Calculations on Zr3Sn2Se8 (space group C2/m) with PBEsol yield a volume of 27 Å³/atom.
With LDA, we obtain for Ca5As4P4 (space group C2/m) a volume of 23 Å³/atom.
Calculations on Y2Cs2S3Te (space group P3m1) with r2SCAN yield a volume of 31 Å³/atom.
Calculations on Ru3GeSi2 (space group P4/mmm) with r2SCAN yield a volume of 13 Å³/atom.
With r2SCAN, we obtain for potassium phosphide (space group P6_3/mmc) a volume of 35 Å³/atom.
With PET-OMAD-S (machine-learned potential), we obtain for Ag7Pd2 (space group P-62m) a volume of 16 Å³/atom.
With PBEsol, we obtain for AgHfGe2 (space group P4/nmm) a volume of 17 Å³/atom.
With PBEsol, we obtain for VInCsCl6 (space group P312) (remark: not the ground state) a volume of 31 Å³/atom.
Calculations on Sn4Si3Ge (space group P3m1) with r2SCAN yield a volume of 27 Å³/atom.
Calculations on PdRb2H4 (space group P4_2/mnm) with r2SCAN yield a volume of 21 Å³/atom. Experimentally, PdRb2H4 (P42/mnm) has a volume of 20.60 Å³/atom (diffraction).
Calculations on Co2NiPtCu6 (space group Pm) with HSE06 (remark: doubtful: the cell isn't fully relaxed) yield a volume of 13 Å³/atom.
Calculations on GaAlSbAs (space group Cmmm) with r2SCAN yield a volume of 27 Å³/atom.
With EAM (force field), we obtain for AgAu4Pd4 (space group I4/mmm) a volume of 16 Å³/atom.
Calculations on Zr4CaSr3N8 (space group C2/m) with PBEsol yield a volume of 14 Å³/atom.
With r2SCAN, we obtain for MoTiSi4 (space group C2/m) a volume of 14 Å³/atom.
With PET-OMat-S (machine-learned potential), we obtain for CeNiBi (space group F-43m) a volume of 24 Å³/atom.